We ran DFT (PBEsol) on RhNiAl₂ (P4/mmm) (+1.2% [001] uniaxial strain) and found that its DOS within ~0.2 eV of E_F is 0.412 states/eV per atom, its average electron speed at the Fermi level is 4.724 10⁵ m/s, its energy difference ΔE with respect to the unstrained lattice is 0.574 meV/atom and its uniaxial stress (tension positive) is 1.358 GPa.
We ran DFT (PBEsol) on Fe₄PtNi₃ (C2/m) ((001)-plane biaxial strain: +1.5%) and found that its DOS within ~0.2 eV of E_F is 0.657 states/eV per atom, its spin polarization P close to the Fermi level is -49.48 % and its maximum local spin moment is 2.809 μ_B.
We ran LAK on Pt₂Si₃ (P6₃/mmc) and found that its DOS within ~0.2 eV of E_F is 0.253 states/eV per atom.
When MgCd₂SnO₄ (P3m1) (in the MgCd₂ZnO₄ lattice) is calculated with DFT (PBE), the DOS within ~0.2 eV of E_F is 0.105 states/eV per atom.
We ran r2SCAN meta-GGA on Pt₃NiGeSi₃ (Pm) and found that its DOS within ~0.2 eV of E_F is 0.272 states/eV per atom.
When AsTe2I (Pmma) is calculated with DFT (PBEsol), the DOS within ~0.2 eV of E_F is 0.378 states/eV per atom.
We ran DFT (PBE) on delta-NbN and found that its DOS within ~0.2 eV of E_F is 0.491 states/eV per atom, its average electron speed at the Fermi level is 8.010 10⁵ m/s, its isotropic shear modulus μ (Hill approximation) is 123.0 GPa, its isotropic Young's modulus in the Voigt–Reuss–Hill (VRH) scheme is 325.5 GPa, its elastic stiffness coefficient c11 is 641.6 GPa and its elastic stiffness coefficient c12 is 139.6 GPa. Experiment gives it a shear modulus of 165 GPa (Voigt average of elastic constants measured by neutron scattering), a Young's modulus of 400 GPa (sound velocity), a C11 of 608 GPa (295 K, neutron scattering) and a C12 of 134 GPa (295 K, neutron scattering).
We ran DFT (PBEsol) on HfRuSi (F-43m) (in the VRuSi lattice) and found that its DOS within ~0.2 eV of E_F is 1.177 states/eV per atom and its average electron speed at the Fermi level is 3.292 10⁵ m/s.
When Fe₂CoPt (P2/m) is calculated with DFT (PBEsol), the DOS within ~0.2 eV of E_F is 1.041 states/eV per atom, the average electron speed at the Fermi level is 2.688 10⁵ m/s, the spin polarization P close to the Fermi level is -65.01 % and the maximum local spin moment is 2.803 μ_B.
When NiPdSi₂ (P2₁/m) (in the PtPdSi₂ lattice) is calculated with SCAN, the DOS within ~0.2 eV of E_F is 0.319 states/eV per atom.
We ran DFT (PBEsol) on Pt₂CuIn (P4/mmm) and found that its DOS within ~0.2 eV of E_F is 0.270 states/eV per atom and its average electron speed at the Fermi level is 5.685 10⁵ m/s.
When Mo₂N (R-3m) is calculated with DFT (PBE), the DOS within ~0.2 eV of E_F is 0.568 states/eV per atom and the average electron speed at the Fermi level is 4.095 10⁵ m/s.
When Hf₃MoN₂ (Imm2) is calculated with r2SCAN meta-GGA, the DOS within ~0.2 eV of E_F is 0.465 states/eV per atom.
We ran DFT-LDA on rock-salt ScP and found that its DOS within ~0.2 eV of E_F is 0.131 states/eV per atom, its isotropic shear modulus μ (Hill approximation) is 71.03 GPa, its isotropic Young's modulus in the Voigt–Reuss–Hill (VRH) scheme is 175.6 GPa, its elastic stiffness coefficient c11 is 258.7 GPa, its elastic stiffness coefficient c12 is 36.92 GPa and its elastic stiffness coefficient c44 is 52.31 GPa.
When NiCu₇ (Cmmm) is calculated with WC, the DOS within ~0.2 eV of E_F is 0.377 states/eV per atom.
We ran r2SCAN meta-GGA on BaHg (Pm-3m) ((001)-plane biaxial strain: +2%) and found that its DOS within ~0.2 eV of E_F is 0.724 states/eV per atom, its average electron speed at the Fermi level is 6.540 10⁵ m/s and its mean in-plane stress σ_∥ (positive = tensile) is 1.061 GPa.